Simulation summary

crystal  symmetry  case  functional  result  experiment
monoclinic GaPd2CaSr  C2, monoclinic  1/1 superlattice  DFT (r2SCAN)  density 5.926 g/cm³; mean distance to the nearest neighbour 2.749 Å; lattice constant a 10.13 Å; lattice constant b 5.798 Å; lattice constant c 9.305 Å; β of the conventional cell 122.7 °  -
monoclinic SnSi4C  Cm, monoclinic  -  DFT (r2SCAN)  density 3.706 g/cm³; mean distance to the nearest neighbour 2.123 Å; lattice constant a 12.44 Å; lattice constant b 3.628 Å; lattice constant c 5.313 Å; β of the conventional cell 114.7 °  -
Sc2Co3Ir3B4  P6/mmm  1 + 1 superlattice  DFT-PBEsol  density 10.66 g/cm³; mean distance to the nearest neighbour 2.194 Å; lattice constant a 5.269 Å; lattice constant c 5.743 Å; mean distance from Ir to its 4 nearest neighbours 2.173 Å; mean distance from Co to its 4 nearest neighbours 2.014 Å  -
V6GaIr  Pm-3  1 + 1 superlattice  DFT-PBEsol  density 8.954 g/cm³; mean distance to the nearest neighbour 2.406 Å; lattice constant a 4.722 Å; mean distance from Ir to its 12 nearest neighbours 2.632 Å; mean distance from Ga to its 12 nearest neighbours 2.647 Å  -
tetragonal Fe3MnZr2Hf2  P4/mmm, tetragonal  4/4 superlattice  DFT-PBEsol  density 10.46 g/cm³; mean distance to the nearest neighbour 2.685 Å; lattice constant a 3.113 Å; lattice constant c 24.96 Å; mean distance from Hf to its 8 nearest neighbours 2.692 Å; mean distance from Zr to its 8 nearest neighbours 2.704 Å  -
monoclinic Al2CuAgSe2Te2  C2, monoclinic  -  hybrid DFT (HSE06)  density 5.064 g/cm³; mean distance to the nearest neighbour 2.509 Å; lattice constant a 8.493 Å; lattice constant b 11.54 Å; lattice constant c 5.975 Å; β of the conventional cell 134.3 °  -
monoclinic Co4Rh  C2/m, monoclinic  -  DFT-PBEsol  density 10.07 g/cm³; mean distance to the nearest neighbour 2.437 Å; lattice constant a 8.315 Å; lattice constant b 2.540 Å; lattice constant c 6.135 Å; β of the conventional cell 120.4 °  -
trigonal BiSnTl  P3m1, trigonal  -  DFT-PBEsol  density 10.23 g/cm³; mean distance to the nearest neighbour 3.385 Å; lattice constant a 3.438 Å; lattice constant c 8.436 Å; mean distance from Tl to its 12 nearest neighbours 3.460 Å  -
orthorhombic AgAsS  Pnma, orthorhombic  -  DFT (r2SCAN)  density 5.087 g/cm³; mean distance to the nearest neighbour 2.325 Å; lattice constant a 12.02 Å; lattice constant b 3.866 Å; lattice constant c 6.034 Å; mean distance from Ag to its 4 nearest neighbours 2.556 Å  -
orthorhombic ordered HfTa0.5Nb0.5Si  Pma2, orthorhombic  1/1 superlattice  DFT (r2SCAN)  density 11.04 g/cm³; mean distance to the nearest neighbour 2.657 Å; lattice constant a 5.145 Å; lattice constant b 6.347 Å; lattice constant c 6.328 Å; mean distance from Ta to its 15 nearest neighbours 3.087 Å  -
tetragonal ordered Y3Ru2Zn0.5Cd0.5  P4/mmm, tetragonal  2/2 superlattice  DFT (r2SCAN)  density 7.283 g/cm³; mean distance to the nearest neighbour 2.966 Å; lattice constant a 3.432 Å; lattice constant c 43.19 Å  -
tetragonal ZnAg4Sr2Ge3  P-4m2, tetragonal  -  DFT (r2SCAN)  density 6.844 g/cm³; mean distance to the nearest neighbour 2.764 Å; lattice constant a 4.454 Å; lattice constant c 10.88 Å; mean distance from Ag to its 4 nearest neighbours 2.642 Å  -
tetragonal Ga2Se2S  I41md, tetragonal  -  DFT (r2SCAN)  density 3.964 g/cm³; mean distance to the nearest neighbour 2.306 Å; lattice constant a 7.004 Å; lattice constant c 11.26 Å; mean distance from S to its 2 nearest neighbours 2.231 Å  -
orthorhombic RhNiW  Amm2, orthorhombic  1/1 superlattice  DFT (r2SCAN)  density 14.30 g/cm³; mean distance to the nearest neighbour 2.618 Å; lattice constant a 4.261 Å; lattice constant b 2.709 Å; lattice constant c 13.89 Å; mean distance from Rh to its 12 nearest neighbours 2.677 Å  -
TiNbAl2  P4/mmm  2 + 2 superlattice  DFT (r2SCAN)  density 4.938 g/cm³; mean distance to the nearest neighbour 2.812 Å; lattice constant a 2.812 Å; lattice constant c 16.56 Å; mean distance from Ti to its 12 nearest neighbours 2.834 Å; mean distance from Nb to its 12 nearest neighbours 2.868 Å  -
KTaO3  Pm-3m  -  hybrid DFT (HSE06)  density 7.027 g/cm³; mean distance to the nearest neighbour 2.158 Å; lattice constant a 3.986 Å; mean distance from Ta to its 6 nearest neighbours 1.993 Å  density 7.022 g/cm³ (cubic perovskite, calculated from crystal structure), a = 3.988 Å (cubic perovskite)
monoclinic ordered Hf0.5Zr0.5I2Cl  Pm, monoclinic  2/2 superlattice  r²SCAN+D3(BJ)  density 4.949 g/cm³; mean distance to the nearest neighbour 2.707 Å; lattice constant a 7.173 Å; lattice constant b 12.64 Å; lattice constant c 7.181 Å; β of the conventional cell 119.1 °  -
tetragonal ordered Cd0.5Hg0.5Te  P4/nmm, tetragonal  4/4 superlattice  DFT (r2SCAN)  density 8.293 g/cm³; mean distance to the nearest neighbour 3.006 Å; lattice constant a 4.278 Å; lattice constant c 24.87 Å; mean distance from Cd to its 6 nearest neighbours 3.028 Å; mean distance from Hg to its 6 nearest neighbours 3.080 Å  -
tetragonal ordered HgSn0.5Ge0.5As2  I-4, tetragonal  -  DFT (r2SCAN)  density 6.863 g/cm³; mean distance to the nearest neighbour 2.529 Å; lattice constant a 6.062 Å; lattice constant c 11.75 Å; mean distance from As to its 4 nearest neighbours 2.601 Å  -
trigonal Ir6WNb  P-3m1, trigonal  2/2 superlattice  DFT (r2SCAN)  density 20.20 g/cm³; mean distance to the nearest neighbour 2.709 Å; lattice constant a 5.539 Å; lattice constant c 8.848 Å; mean distance from W to its 12 nearest neighbours 2.747 Å; mean distance from Nb to its 12 nearest neighbours 2.761 Å  -
tetragonal CuRh4  I4/mmm, tetragonal  -  DFT (r2SCAN)  density 11.78 g/cm³; mean distance to the nearest neighbour 2.638 Å; lattice constant a 2.691 Å; lattice constant c 18.49 Å; mean distance from Cu to its 12 nearest neighbours 2.643 Å  -
monoclinic GaAlAgS3Br  Pm, monoclinic  2/2 superlattice  hybrid DFT (HSE06)  density 3.734 g/cm³; mean distance to the nearest neighbour 2.300 Å; lattice constant a 7.293 Å; lattice constant b 3.702 Å; lattice constant c 12.68 Å; β of the conventional cell 98.44 °  -
CoNiPdInSb  Pmm2  1 + 1 superlattice  DFT-PBEsol  density 9.507 g/cm³; mean distance to the nearest neighbour 2.517 Å; lattice constant a 4.178 Å; lattice constant b 5.303 Å; lattice constant c 7.262 Å; mean distance from Ni to its 11 nearest neighbours 2.696 Å  -
tetragonal Ni3Pt2Pd2Mn  I4mm, tetragonal  1/1 superlattice  DFT-PBEsol  density 13.32 g/cm³; mean distance to the nearest neighbour 2.601 Å; lattice constant a 3.790 Å; lattice constant c 14.48 Å; mean distance from Pt to its 12 nearest neighbours 2.641 Å; mean distance from Pd to its 12 nearest neighbours 2.640 Å  -